First-principles data

MgCd4Se2Te3 (#160), 2 GPa by GW (G0W0 from r2SCAN) -> theoretical electronic band gap 1.4 eV
NdNiSi3 (#107) by GGA-PBEsol -> D(E) averaged from about 0.2 eV below to about 0.2 eV above EF 1.279 states/eV per atom, spin polarization P close to the Fermi level 78.80 %, largest local spin magnetic moment μ_spin 3.164 Bohr magnetons
ScHfZnGa (P4mm) by PET-OMat-S (machine-learned potential) -> VRH shear modulus G 26.97 GPa, Hill-averaged Young's modulus 73.67 GPa, single-crystal elastic constant C11 96.11 GPa, single-crystal elastic constant C12 89.55 GPa, single-crystal elastic constant C13 87.66 GPa, single-crystal elastic constant C33 102.2 GPa
TaTiCo (#46) by rVV10 -> theoretical electronic band gap 0.0 eV
bulk Janus 3R-MoSSe, +1.5% (0001) biaxial strain by evGW0@PBEsol (remark: doubtful: the step to a band edge, which was taken from another method's bands, may not hold here) -> theoretical electronic band gap 1.1 eV; vs measured: MoSSe (Janus 1H monolayer, P3m1): optical gap = 1.75 eV (monolayer, 77 K, photoluminescence)
chalcopyrite CuBSe2 by r2SCAN meta-GGA -> ΔHf -0.2 eV atom⁻¹
Mg3Zn3GeO8 (C2/m) by DFT-LDA -> theoretical direct gap Eg,dir 2.005 eV
Mg3ZnO4 (#12), 6 GPa by HSE06+BSE -> refractive index at 589 nm including excitonic effects 1.906
PbCd5S6 (#146) by HSE06 hybrid DFT -> ΔHf -0.7 eV atom⁻¹
Ba2SrO3 (#71), -3% uniaxial strain parallel to [010] by HSE06 hybrid DFT -> theoretical electronic band gap 3.3 eV
CoPdNi4 (#156), +2.4% uniaxial strain parallel to [11-20] by PBEsol+SOC -> magnetization M 0.8 μB per atom
KO3Cl phase II (#160) by MACE-MPA-0 (machine-learned potential) (remark: doubtful: it relaxed to a cell whose proportions differ from the given one's by over 8%) -> atomic volume 19 Å³/atom; vs measured: KO3Cl (P21/m): volume = 17.05 Å³/atom (diffraction)